CuPt-ordered GaAlAs2 (space group R3m), -1% biaxial strain in the (0001) plane by GFN1-xTB (tight binding) => volume 22.5 Å³/atom
NbMo (space group Cmmm, orthorhombic), pressure: 16 GPa by DFT (PBEsol) => volume 15.4 Å³/atom
MnGeS2 (space group C2/m), -1% biaxial strain in the (001) plane by DFT (PBE) => volume 18.4 Å³/atom
Ca2Fe6P5 (space group I4/mmm, tetragonal) by DFT (PBE) => volume 13.9 Å³/atom
Si7C (space group P-43m, cubic) by GFN1-xTB (tight binding) => volume 18.9 Å³/atom
YInGa2O6 (space group P-3m1, trigonal) by SevenNet-0+D3(BJ) (machine-learned potential) => volume 12.2 Å³/atom
Al2B4N5P (space group Amm2) by PBE+D3(BJ) => volume 12.6 Å³/atom
rock-salt ScBi (space group Fm-3m) by DFT-LDA => volume 25.3 Å³/atom
CsCl-type lithium chloride by DFT-LDA => volume 16.0 Å³/atom; vs lab value: LiCl (Fm-3m): volume = 17.00 Å³/atom (diffraction)
Mo3TaCo12 (space group R-3m, rhombohedral) by EAM (force field) => volume 12.3 Å³/atom
AlB3N3P (space group P3m1, trigonal) by GFN1-xTB (tight binding) => volume 8.6 Å³/atom
Pd4GeSn (space group P-6m2, hexagonal) by DFT (PBE) => volume 16.6 Å³/atom
CaSrTi2O6 (space group P4mm, tetragonal) by DFT (PBE) => volume 12.2 Å³/atom
TaSiCSn (space group Cm), at 0.5 GPa by PET-OMAD-S (machine-learned potential) => volume 16.3 Å³/atom
CdZnC4N4S4 (space group I-4, tetragonal), under uniaxial strain of +1.2% in the [001] direction by DFT (PBEsol) => volume 20.5 Å³/atom
Nb2O5 (diniobium pentoxide) (space group P2/m, monoclinic) by DFT (PBEsol) => volume 13.7 Å³/atom; vs lab value: Nb2O5 (C2/c): volume = 11.91 Å³/atom (diffraction)
SmCo2Al3 (space group P6/mmm), +0.5% biaxial strain in the (0001) plane by DFT (PBEsol) => volume 15.9 Å³/atom
Ge7Si (space group P3m1, trigonal), under uniaxial strain of -0.75% in the [11-20] direction by GFN1-xTB (tight binding) => volume 23.9 Å³/atom
β-Ge3N4 (space group P63/m), +2% biaxial strain in the (0001) plane by PET-OMat-S (machine-learned potential) => volume 13.1 Å³/atom
LiPd (space group P-6m2, hexagonal) by MACE-MPA-0 (machine-learned potential) => volume 14.4 Å³/atom; vs lab value: volume = 13.70 Å³/atom (diffraction)
Zn2SeTe (space group R3m, rhombohedral), under uniaxial strain of +1% in the [0001] direction by DFT (PBEsol) => volume 25.3 Å³/atom
bcc indium metal by DFT-LDA => volume 24.8 Å³/atom; vs lab value: In (I4/mmm): volume = 25.49 Å³/atom (diffraction)
B33 CuZr by r2SCAN meta-GGA => volume 17.4 Å³/atom
Ba2RuSnO6 (space group P4/mmm) by DFT (PBE) => volume 13.9 Å³/atom